Crystal	Symmetry	System	Method	Remark	Result	measured
Ba2ZrTiO6	P4/mmm, No. 123	-2% biaxial strain in the (110) plane	DFT (r2SCAN)	-	strain along the (110) plane normal 1.311 %	-
L10 CoPd	-	no spin	DFT-PBE	-	mean atomic volume 12.9 Å³ per atom	-
cubic BaSnO3	Pm-3m	+1% uniaxial strain along [001]	DFT-PBEsol	-	computed band gap 0.74 eV	unstrained BaSnO3 (cubic perovskite, Pm-3m): band gap = 2.99 eV (single crystal, 300 K, optical absorption)
cubic perovskite KPbBr3	Pm-3m	-	DFT-PBEsol	-	formation enthalpy -1.29 eV atom⁻¹	-
SnGe	I-4m2	-	DFT (r2SCAN)	-	density of electronic states g(E) within roughly 0.2 eV on either side of the Fermi level 0.406 states/eV per atom; Fermi-surface average of v_F 12.99 10⁵ m/s	-
Ga4Al2SbPAs4	C2, No. 5	+2% biaxial strain in the (001) plane	DFT-PBEsol	-	direction-averaged hole mass m_h (harmonic mean) 0.090 m_e; E(ε) − E(0) 5.852 meV atom⁻¹; average in-plane stress (tensile positive) 2.034 GPa	-
InGaAl2Se6	Cm, No. 8	+2.4% biaxial strain in the (001) plane, other dimensions held	DFT (r2SCAN)	-	computed minimum vertical band gap 1.726 eV	-
Cs2AgInCl6 double perovskite	Fm-3m	-	PET-OMat-S (machine-learned potential)	-	mean atomic volume 30.3 Å³ per atom	volume = 28.68 Å³/atom (213 K, diffraction)
LaScAl2O6	P4/mmm, No. 123	on the lattice of LaYAl2O6	DFT (LDA)	-	mean NN distance 1.979 Å; average nearest-neighbor distance at the 12-coordinate Sc site 2.569 Å	-
YLuO3	P3m1	-	GW (G0W0@PBE)	doubtful: the result may have an error that comes from the set-up or the analysis	computed minimum vertical band gap 4.436 eV	-
Cu3Au-type Ni3Mn	-	-	SevenNet-0 (machine-learned potential)	-	formation enthalpy -0.10 eV atom⁻¹	-
Nb2TiWO8	Cm, No. 8	+1.5% uniaxial strain along [001]	DFT (LDA)	-	density of electronic states g(E) within roughly 0.4 eV on either side of the Fermi level 0.382 states/eV per atom	-
Co2InSn	P21, No. 4	at 4 GPa	WC	-	computed band gap 0.00 eV	-
Ta6AlGeC4	P-6m2, No. 187	-	rev-vdW-DF2	doubtful: it includes the strain energy of another functional's geometry	formation enthalpy -0.63 eV atom⁻¹	-
BaPd2CSe	P4mm, No. 99	-	SCAN	-	density of electronic states g(E) within roughly 0.2 eV on either side of the Fermi level 0.330 states/eV per atom	-
BP	P63/mmc	-0.5% uniaxial strain along [1-100]	DFT (r2SCAN)	doubtful: so small a gap may close between the k-points	computed band gap 0.05 eV	unstrained BP (F-43m): band gap = 2.0 eV (300 K)